Simulation summary

Compound; Symmetry; Case; Theory; Result; expt.
Pb4CdTe5; I4/mmm; -1% equibiaxial strain in (001); PET-OMAD-S (machine-learned potential); mean atomic volume 31.6 Å³/atom; -
Ti4W5; I4/mmm; -; MACE-MPA-0 (machine-learned potential); K_0 197 GPa; -
Au4Ge; I-42m; -; PET-OMat-S (machine-learned potential); formation energy per atom 0.07 eV atom⁻¹; -
chalcopyrite LiInSe2; -; -; DFT-PBEsol; "mass density 4.479 g/cc; mean nearest-neighbor separation 2.551 angstrom; lattice constant a 5.964 angstrom; c-axis length 11.66 angstrom; ⟨d_NN⟩ (In site, 4-fold coordination) 2.589 angstrom"; "a = 5.807, c = 11.81 Å (powder); LiInSe2 (orthorhombic, Pna21): density 4.47 g/cm³"